Calculated properties

r²SCAN run on monoclinic Cu2ZrGeO6 (#12) finished: atomic volume = 12.5 Å3/atom
r²SCAN run on tetragonal SrMg2O3 (strontium magnesium oxide) (#136) finished: atomic volume = 15.0 Å3/atom
r²SCAN run on orthorhombic Zr2Re intermetallic (#63), spin-unpolarized finished: atomic volume = 19.8 Å3/atom
r2SCAN+U run on BiWO4 (P-1) finished: atomic volume = 13.5 Å3/atom
HSE06+D3 run on gamma-In2Se3 (P61) finished: atomic volume = 27.6 Å3/atom; vs observed: volume 28.22 Å³/atom (diffraction)
r²SCAN run on MnAs (P63/mmc) finished: atomic volume = 21.4 Å3/atom; vs observed: MnAs (Pnma): volume 16.73 Å³/atom (diffraction)
r²SCAN run on Mo2SiO6 (Pnma) finished: atomic volume = 11.2 Å3/atom
r²SCAN run on orthorhombic YFeSi (yttrium iron silicide) (#62) finished: atomic volume = 18.0 Å3/atom
r2SCAN+rVV10 run on NbPdS3 (P2/m) finished: atomic volume = 19.0 Å3/atom
r2SCAN+rVV10 run on CuInGe2P4 (I-4) finished: atomic volume = 20.4 Å3/atom
r²SCAN run on triclinic Ti2Nb3C (titanium niobium carbide) (#2) finished: atomic volume = 15.6 Å3/atom
r2SCAN+rVV10 run on triclinic LaNbF7 (lanthanum niobium fluoride) (#1) finished: atomic volume = 13.2 Å3/atom
r2SCAN+rVV10 run on tetragonal Cu3AsS4 finished: atomic volume = 17.9 Å3/atom; vs observed: Cu3AsS4 (Pmn21): volume 18.37 Å³/atom (diffraction)
r²SCAN run on orthorhombic Zr2TiN4 (zirconium titanium nitride) (#29), spin-unpolarized finished: atomic volume = 11.4 Å3/atom
r²SCAN run on Al2Hf3N5 (P3m1) finished: atomic volume = 11.3 Å3/atom
r²SCAN run on trigonal Cr2UO6 (chromium uranium oxide) (#162) finished: atomic volume = 11.1 Å3/atom; vs observed: volume 11.07 Å³/atom (diffraction)